r²SCAN predicts that MnPSe4 [#2] has a net moment of 0.40 μB per atom.
GGA-PBEsol gives MnFe2Zn4 [#166] a net moment of 0.84 μB per atom.
HISS predicts that ZnCrF6 [#148] has a net moment of 0.25 μB per atom.
r2SCAN+SOC predicts that La2CoNiO6 [R-3] (+3.6% shear strain between [11-20] and [1-100]) has a net moment of 0.30 μB per atom.
HSE gives ordered Ti2CoAl1.5Ga1.5 [#139] a net moment of 0.17 μB per atom.
HSEsol predicts that Ti2CuPd5 [#139] has a net moment of 0.16 μB per atom.
HSE predicts that ordered NdNiGe0.5Si0.5 [#187] has a net moment of 1.10 μB per atom.
BEEF-vdW gives VAu [#129] (under an applied pressure of 16 GPa) a net moment of 0.15 μB per atom.
HISS gives 1T-chromium ditelluride [#164] a net moment of 0.82 μB per atom. When it is measured, the saturation moment per atom is 0.5667 μB.
r2SCAN+rVV10 predicts that TaV2MoO6 [#146] (remark: doubtful) has a net moment of 0.30 μB per atom.
r2SCAN+SOC gives Zn3CoN [P4/mmm] (+2% uniaxial strain along [001]) a net moment of 0.18 μB per atom.
MS-B86bl gives WTi2O6 [C2] a net moment of 0.21 μB per atom.
OFR2 predicts that MnAu2 [#139] has a net moment of 1.34 μB per atom. In experiments on it, the saturation moment per atom is 1.16 μB (in a saturating field, field-induced ferromagnetic state, above 20 kOe).
BEEF-vdW gives ZrTiZn4 [F-43m] a net moment of 0.40 μB per atom.
HSE gives MnFeNi4Cu2N2 [#139] (remark: not the ground state) a net moment of 0.92 μB per atom.
MS0 gives AgMn2InTe4 [#121] (under biaxial strain of +1.5% in the (001) plane) a net moment of 0.00 μB per atom.